Compound, Symmetry, Case, Functional, Remark, Mean atomic volume [Å³/atom], lab value
LuHI2, P63/mmc, +1.6% uniaxial strain along [11-20], PET-MAD-S 1.6+D3(BJ) (machine-learned potential), -, 25, -
Pt4Rh2NiAl7, C2/m, -, PET-OMat-S (machine-learned potential), -, 14, -
Ta2O5, Pbam, +1% [100] uniaxial strain, PET-OMAD-S+D3(BJ) (machine-learned potential), doubtful: it relaxed to a cell whose proportions differ from the given one's by over 8%, 17, unstrained Ta2O5 (Pmmm): volume = 12.73 Å³/atom (diffraction)
Mo4AuGeC2, P-6m2, -, HSE06, -, 13, -
Nb5Te4, I4/m, +1% uniaxial strain along [001], PET-OMat-S (machine-learned potential), -, 23, unstrained Nb5Te4 (I4/m): volume = 21.63 Å³/atom (diffraction)
AgSn2Se3, Immm, -, SevenNet-0 (machine-learned potential), -, 25, -
Ba2TaO4, I4/mmm, -, r2SCAN+rVV10, -, 16, -
PbZn4Te5, R-3m, -, r2SCAN, -, 25, -
SeOF2, Pca21, -, r2SCAN+D3(BJ), -, 15, volume = 16.44 Å³/atom (diffraction)
AuGaBrI3, P1, -, r2SCAN+D3(BJ), doubtful: this method may have relaxed the cell to another structure than the given one, 38, -
CrCo2, Cmcm, ε_biax = +2% in the (001) plane, PET-OMat-S (machine-learned potential), -, 11, -
YbAu2, P6/mmm, -, PBEsol, -, 20, YbAu2 (I4/mmm): volume = 19.53 Å³/atom (diffraction)
HfNbSe2Te2, C2/m, -1% biaxial strain in the (100) plane, rev-vdW-DF2, -, 25, -
Ba2YInAg2S2Se4, C2/m, -, MACE-MPA-0 (machine-learned potential), -, 26, -
BaNiO3, P63mc, -, PBEsol, -, 13, volume = 13.20 Å³/atom (diffraction)
TiMnTe8, P422, -, r2SCAN, -, 31, -
ordered SnS0.4Se0.2Te0.4, R-3m, under an applied pressure of 4 GPa, PBEsol, -, 25, -
Cs2AgBiBr6, Fm-3m, -1.2% biaxial strain in the (001) plane, SCAN, -, 35, -
Sc3PtCu2, P4/mmm, -, r2SCAN, -, 17, -
Ba5Hg, C2/m, -, r2SCAN+D3(BJ), -, 53, -
SbInPAs, R3m, under an applied pressure of 2 GPa, rev-vdW-DF2, -, 29, -
W3VMn8, P3m1, ε_biax = +1.2% in the (0001) plane, PET-MAD-S 1.6 (machine-learned potential), -, 12, -
In6AlGaSb8, Amm2, -, PBEsol, -, 33, -
RbBrCl2, R-3m, ε_biax = +2% in the (0001) plane, PET-OMAD-S (machine-learned potential), -, 31, -